In₃GaP₄ [Amm2, no. 38], +2.25% biaxial strain in the (001) plane
functional: GW (G0W0 from PBE)
calculated band gap: 0.90 eV
measured: In0.75Ga0.25P (P63mc): band gap 1.6 eV (nanostructure, 10 K, photoluminescence assigned to band-to-band emission)

HfPt2Se6 [C2/m]
functional: optPBE-vdW
calculated band gap: 0.53 eV